Simulation summary

Q: What does RPBE give for VFeIrGe (space group F-43m) (remark: not the ground state)?
A: The electronic DOS in a window of about ±0.2 eV centered on the Fermi energy is 0.645 states/eV per atom, the ⟨vF⟩ is 2.054 10⁵ m/s, the spin polarization P close to the Fermi level is 51.23 % and the largest on-site spin moment is 1.954 μ_B.

Task: estimate the GGA-PBEsol result for NiCu2Al (space group P2/m) (+1.2% biaxial strain in the (010) plane).
Answer: cell volume per atom 11.9 A^3/atom

Task: estimate the SevenNet-0 (machine-learned potential) result for strontium lead tin oxide (Sr2PbSnO6) (space group P4/mmm).
Answer: lowest zone-center optical phonon frequency (negative if imaginary) -85.39 cm⁻¹

Task: estimate the DFT-LDA result for tantalum titanium carbide (Ta3TiC4) (space group Cmmm).
Answer: electronic DOS in a window of about ±0.2 eV centered on the Fermi energy 0.317 states/eV per atom

Q: What does MACE-MPA-0 (machine-learned potential) give for calcium tin zirconium oxide (CaSnZr2O6) (space group Pmm2) (remark: doubtful: it relaxed to a cell whose proportions differ from the given one's by over 8%)?
A: The cell volume per atom is 15.0 A^3/atom.

Q: What does rev-vdW-DF2 give for PbSnS2 (space group R3m)?
A: The formation enthalpy is -0.39 eV/atom.

Task: estimate the GGA-PBEsol result for NaLaTi2O6 (space group P4/mmm).
Answer: formation enthalpy -3.11 eV/atom

Task: estimate the r2SCAN+rVV10 result for ordered HfW0.5Mo1.5N3 (space group P3m1) (-1.6% strain applied along the [0001] axis).
Answer: electronic DOS in a window of about ±0.4 eV centered on the Fermi energy 0.390 states/eV per atom

Q: What does GGA-PBEsol give for niobium monophosphide (NbP) (space group I4_1md) (-2% strain applied along the [001] axis)?
A: The cell volume per atom is 15.4 A^3/atom.

Q: What does GGA-PBEsol give for zirconium molybdenum oxide (ZrMoO5) (space group Pm)?
A: The a-axis lattice constant is 3.922 Å, the lattice parameter b is 3.763 Å, the c-axis lattice parameter is 6.477 Å, the volumetric mass density is 4.682 g/cm3, the mean NN distance is 1.880 Å and the lattice parameter β (conventional cell) is 97.61 °.

Task: estimate the r²SCAN result for ordered TiTa0.5Nb0.5N2 (space group R3m) (ε_biax = -0.8% in the (0001) plane).
Answer: cell volume per atom 10.1 A^3/atom

Task: estimate the GGA-PBE result for magnesium metavanadate (MgV2O6) (space group C2/m) (remark: without LO-TO splitting).
Answer: ω_max(Γ) 991 cm⁻¹
Experimentally, MgV2O6 (monoclinic brannerite-type, C2/m) has a highest zone-centre phonon of 922 cm⁻¹ (powder, 300 K, Raman).

Q: What does DFT-LDA give for monoclinic GaAlO3 (space group C2/m) (shear strain of +6.75% between the [001] and [010] directions) (remark: doubtful)?
A: The orientationally averaged effective hole mass (harmonic average) is 4.059 m0.

Task: estimate the PBE+D3(BJ) result for ordered ZrW0.5Mo0.5S4 (space group P3m1) (pressurized to 2 GPa).
Answer: relative volume variation -3.871 %

Task: estimate the GGA-PBE result for ZrTi2Si2Ge (space group Cmmm) (-0.75% strain applied along the [100] axis).
Answer: a-axis lattice constant 3.731 Å, lattice parameter b 4.586 Å, c-axis lattice parameter 11.44 Å, volumetric mass density 5.359 g/cm3, mean NN distance 2.623 Å and shortest Si–neighbor distance in the first coordination shell 2.579 Å

Task: estimate the GGA-PBEsol result for HfSSe (space group Cm).
Answer: volumetric mass density 6.869 g/cm3, mean NN distance 2.568 Å, a-axis lattice constant 12.62 Å, lattice parameter b 7.343 Å, c-axis lattice parameter 7.336 Å and lattice parameter β (conventional cell) 124.6 °

Task: estimate the MACE-MPA-0 (machine-learned potential) result for scandium gallium aluminum nitride (Sc3Ga2AlN6) (space group P3m1) (ε_biax = +3% in the (0001) plane).
Answer: cell volume per atom 13.2 A^3/atom

Q: What does GGA-PBEsol give for δ-tungsten mononitride?
A: The formation enthalpy is -0.28 eV/atom.
Experimentally, it has a formation enthalpy of -24.5 kJ/mol, or -0.127 eV/atom (δ, WC-type, 298 K).

Q: What does GGA-PBE give for Fe6PtNi5 (space group P4/mmm) (-0.8% uniaxial strain along [110])?
A: The net magnetic moment μ is 1.64 μB/atom.

Task: estimate the WC result for Ge3N4 (space group I-43d) (remark: doubtful: it includes the strain energy of another functional's geometry).
Answer: energy relative to the P63/m phase 47.37 meV/atom

Q: What does GGA-PBEsol give for TiTa2Nb2N5 (space group I4/mmm)?
A: The volumetric mass density is 10.75 g/cm3, the mean NN distance is 2.139 Å, the a-axis lattice constant is 3.069 Å, the c-axis lattice parameter is 21.84 Å and the average of the 6 shortest interatomic distances from the Ti site is 2.129 Å.

Q: What does r²SCAN give for ordered Zr0.5Ti0.5O2 (space group Pmmm) (+2% uniaxial deformation along [001], cell otherwise fixed)?
A: The orientationally averaged effective hole mass (harmonic average) is 2.404 m0, the E(ε) − E(0) is 5.808 meV/atom and the σ_uniaxial (tensile > 0) is 8.191 GPa.

Q: What does r²SCAN give for rock-salt strontium monotelluride?
A: The average high-frequency dielectric constant is 5.449, the static refractive index n(0) averaged over directions is 2.334 and the optical birefringence (extraordinary minus ordinary) is 0.000.
Experiment gives it a refractive index of 2.41 (at 589 nm).

Task: estimate the GGA-PBEsol result for cubic perovskite SrCoO3 (space group Pm-3m) (+1% biaxial strain in the (001) plane).
Answer: cell volume per atom 10.9 A^3/atom
As measured, unstrained SrCoO3 (Pm-3m) has a volume of 11.23 Å³/atom (diffraction).

Q: What does PET-OMat-S (machine-learned potential) give for ordered MgS0.25Se0.5Te0.25 (space group Pm)?
A: The cell volume per atom is 27.6 A^3/atom.

Q: What does r²SCAN give for ordered MgS0.5Te0.5 (space group P4/mmm) (pressurized to 4 GPa)?
A: The relative volume variation is -5.621 %.

Task: estimate the PET-OMAD-S+D3(BJ) (machine-learned potential) result for bismuth(III) telluride (Bi2Te3) (space group R-3m) (+1.6% biaxial strain parallel to (0001), zero out-of-plane strain) (remark: without LO-TO splitting).
Answer: ω_max(Γ) 132 cm⁻¹
When unstrained Bi2Te3 (R-3m) is measured, the highest zone-centre phonon is 132.1 cm⁻¹ (Raman).

Q: What does PBEsol+D3(BJ) give for 2H-CuAlO2 (space group P63/mmc)?
A: The cell volume per atom is 9.7 A^3/atom.
In the lab, it shows a volume of 9.99 Å³/atom (diffraction).

Task: estimate the GGA-PBEsol result for YBaCuFeO5 (space group P4mm) (ε_biax = +2.4% in the (001) plane).
Answer: εzz (z normal to the (001) plane) -2.349 %

Task: estimate the GGA-PBEsol result for ordered NiSi0.25Ge0.75 (space group Pm) (+1% strain applied along the [010] axis).
Answer: electronic DOS in a window of about ±0.2 eV centered on the Fermi energy 0.294 states/eV per atom and σ_uniaxial (tensile > 0) 0.876 GPa

Task: estimate the GGA-PBE result for Pb4S3Te (space group Cm) (P1 order with 46% unlike pairs).
Answer: energy per atom referenced to the C2/m atomic arrangement 10.58 meV/atom

Q: What does rev-vdW-DF2 give for Ga2SbI (space group P3m1) (remark: doubtful: it includes the strain energy of another functional's geometry)?
A: The formation enthalpy is -0.18 eV/atom.